Simulation summary

| Crystal | Space group | System | Method | Remark | Result | expt. |
|---|---|---|---|---|---|---|
| CrO5As | Cc, #9 | element: Li | r2SCAN+U | - | mean binding energy of Li in the voids 3.44 eV per atom; mean voltage on filling with Li 3.44 V; swelling on filling with Li 5.2 %; Li atoms taken up per formula unit 1; energy above rivals once filled with Li 148 meV per atom | - |
| ThSb2 | P4/nmm, #129 | - | r2SCAN+rVV10 | - | volume 29.5 Å³/atom | volume = 28.97 Å³/atom (diffraction) |
| SrMoO3 | P21/m | - | r2SCAN+U | - | formation energy -2.64 eV/atom | SrMoO3 (Pm-3m): formation enthalpy = -295.6 kcal/mol, or -2.564 eV/atom (298 K) |
| InEuBS4 | Ama2, #40 | - | r2SCAN+rVV10 | - | density 4.56 g/cm³; energy above competing phases 14 meV/atom; cohesive energy 4.55 eV/atom | - |
| Heusler SnTiFe2 | - | NM calculation | r²SCAN | - | formation energy -0.07 eV/atom | - |
| Ca(HSO4)2·H2O | C2, #5 | - | r2SCAN+rVV10 | - | volume 10.7 Å³/atom | - |
| UNS | P4/nmm | - | r2SCAN+rVV10 | - | density 10.01 g/cm³; energy above competing phases -52 meV/atom; cohesive energy 6.38 eV/atom; states at Fermi level 0.69 per eV per atom | - |
| Ni2LaBa5O10 | Fmm2, #42 | - | r2SCAN+U | the magnetic order is undecided | largest atomic moment 1.85 μB; magnetisation 0.00 T; size of the spin polarisation at Fermi level 0.0 %; lead of parallel spins over the best other order -3 meV per magnetic atom | - |
| HgK2Br4 | Fd-3m, #227 | - | r²SCAN | - | Debye mean of the sound speeds 1.17 km/s; highest sound speed in any direction 2.47 km/s; lowest sound speed in any direction 1.01 km/s; acoustic impedance of a polycrystal 9.2 MRayl; least lattice thermal conductivity at 300 K by Cahill's model 0.22 W/(m K) | - |
| Ba2CsCl5 | I4/mcm, #140 | - | r2SCAN+rVV10 | - | volume 32.2 Å³/atom | - |
| La2CdThO6 | R-3m | - | HSE06 | - | net magnetic moment 0.00 μB/atom | - |
| C14 ZrMn2 | P63/mmc | no spin | r²SCAN | - | density 7.95 g/cm³; cohesive energy 3.91 eV/atom; states at Fermi level 1.32 per eV per atom | - |